Calculated properties

PET-OMAD-S (machine-learned potential) gives trigonal LiNbO3 a compression modulus of 111 GPa. As measured, it has a bulk modulus of 112 GPa.

GGA-PBEsol gives HfZr3TiN5 in Cm, no. 8 (under uniaxial strain of +1.2% in the [001] direction) a maximum first-shell bond length around nitrogen of 2.335 Å and a mean lateral strain ε_lat of -0.353 %.

GGA-PBEsol gives Cd2TeS in P4/mmm a C13 of 35.90 GPa, a C33 of 134.2 GPa, a C44 of 24.00 GPa, a Hill-averaged Poisson ratio of 0.299, a longitudinal wave velocity of the polycrystalline aggregate of 4.074 km s⁻¹ and a shear sound speed (polycrystalline) of 2.180 km s⁻¹.

PBE+rVV10L+U predicts that corundum V2O3 in R-3c, no. 167 (15 GPa) has a calculated bandgap of 0.00 eV. When V2O3 (C2/c) at ambient pressure is measured, the band gap is 0.6 eV (at an unstated temperature).

GGA-PBEsol predicts that wadsleyite (Mg2SiO4) in Imma, no. 74 (under uniaxial strain of -0.5% in the [001] direction) has a maximum first-shell bond length around magnesium of 2.124 Å and a mean lateral strain ε_lat of 0.115 %.

PBE+U gives Ag4Cr3AlO8 in C2/m a lattice parameter a of 12.80 Å, a unit cell dimension b of 5.914 Å, a cell length c of 5.233 Å and a conventional-cell β of 110.0 degrees.

PET-OMAD-S (machine-learned potential) gives α-WC (same cell size and shape as WN) (remark: without LO-TO splitting) a highest Γ-point phonon frequency of 648 cm^-1.

GGA-PBEsol predicts that Ba2ZrTiO6 in P4/mmm, no. 123 (under biaxial strain of +1.2% in the (001) plane) has a lattice parameter a of 5.833 Å, a cell length c of 4.083 Å, a ρ_calc of 6.092 g/cm3, a ⟨d_NN⟩ of 2.192 Å, a shortest bond length from Zr to its first coordination sphere of 2.042 Å and a maximum first-shell bond length around zirconium of 2.126 Å.

PBE0@PBE gives cotunnite-type CdF2 (same cell size and shape as CaF2) a calculated bandgap of 5.56 eV. In experiments on unstrained CdF2 (cubic fluorite, Fm-3m), the band gap is 8.0 eV.

rSCAN predicts that HfO2 in P42/nmc has a calculated lowest direct bandgap of 4.849 eV. As measured, HfO2 (phase not stated) has a smallest direct gap of 5.9 eV.

rigid-ion Morse (force field) predicts that tetragonal GeO2 (under biaxial strain of +1% in the (001) plane) has a volume per atom of 9.5 Å³/atom. When unstrained GeO2 (P42/mnm) is measured, the volume is 9.26 Å³/atom (diffraction).

PBE0 gives MgGeN2 in P3m1, no. 156 (under biaxial strain of +1% in the (0001) plane) a calculated lowest direct bandgap of 2.025 eV. When MgGeN2 (Pna21) is measured, the band gap is 4.28 eV (film, optical transmittance).

GGA-PBEsol gives Hf3WGe3Si5 in P2, no. 3 (remark: doubtful: it includes the strain energy of another functional's geometry) an E_form of -0.46 eV atom⁻¹.

GGA-PBE gives Nb3Hf2C2N3 in Imm2, no. 44 a volume per atom of 11.4 Å³/atom.

GGA-PBE gives Heusler MnCo2Sb a net spin moment of 1.50 μB/atom.

HSE06@PBE gives GeSiN2O in Cm, no. 8 a calculated bandgap of 4.91 eV.

GGA-PBEsol predicts that VSeO4 in P21/c (spins ferromagnetic) has a net spin moment of 0.17 μB/atom.

HSE06@PBE gives MgZn5S6 in Pmm2 a calculated bandgap of 3.51 eV.

GGA-PBE predicts that A15 V3Al (in the ferromagnetic phase) has an E_form of -0.14 eV atom⁻¹.

GGA-PBEsol gives GaAlSe3 in C2/m, no. 12 (remark: doubtful: the gap is so narrow that the bands may be crossed or inverted) a calculated lowest direct bandgap of 0.072 eV.

GGA-PBEsol predicts that LiHS in Pmc2_1, no. 26 has a lattice parameter a of 6.106 Å, a unit cell dimension b of 3.863 Å, a cell length c of 7.722 Å, a ρ_calc of 1.459 g/cm3, a ⟨d_NN⟩ of 1.726 Å and a shortest bond length from H to its first coordination sphere of 1.358 Å. Measurements on LiHS (Pmc21) find a = 6.149, b = 3.938, c = 7.834 Å (diffraction, on the paper's own axes). Measurements on LiHS (P42/mmc) find a density of 1.38 g/cm³.

WC gives Zn3PBi in Pmm2, no. 25 a volume per atom of 21.7 Å³/atom.

HSE gives marcasite-type OsAs2 a calculated bandgap of 1.32 eV. Experiment gives it an optical gap of 0.9 eV (at 300 K, by optical reflection, on a polycrystal).

GGA-PBE gives SrMn2O4 in C2/c, no. 15 (under uniaxial strain of +1% in the [100] direction) a highest spin magnetic moment among all atomic sites of 2.951 Bohr magnetons, an E_strain of 0.219 meV atom⁻¹ and a uniaxial stress σ (positive in tension) of 0.569 GPa.